{"compound": "TlHI2", "space_group": "P21/c, no. 14", "method": "r2SCAN+rVV10", "volume [A^3/atom]": 34.2}
{"compound": "TlHgRu2O8", "space_group": "C2/m", "method": "r2SCAN", "volume [A^3/atom]": 15.9}
{"compound": "VCrAlC", "space_group": "R3m, no. 160", "method": "r2SCAN", "volume [A^3/atom]": 11.6}
{"compound": "C4H13NO6P2Zn", "space_group": "P-1, no. 2", "method": "r2SCAN+rVV10", "volume [A^3/atom]": 8.9, "lab value": "volume 9.31 Å³/atom (130 K, diffraction)"}
{"compound": "CrPSeS3", "space_group": "C2/m", "method": "r2SCAN+rVV10", "volume [A^3/atom]": 20.9}
{"compound": "ScIr2SiB", "space_group": "I4mm, no. 107", "method": "r2SCAN", "volume [A^3/atom]": 13.8}
{"compound": "MgPd5Si", "space_group": "P4/mmm", "method": "r2SCAN", "volume [A^3/atom]": 15.3}
{"compound": "Sr8In2Sn", "space_group": "C2/m, no. 12", "method": "r2SCAN", "volume [A^3/atom]": 41.1}